How well do first-principles methods describe Mn2(SO4)(OH)2 (C2/c)?

Volume. Experiment gives 10.66 Å³/atom (diffraction). Calculations give 10.52 Å³/atom with r2SCAN+U+rVV10 and 10.65 Å³/atom with r2SCAN+U.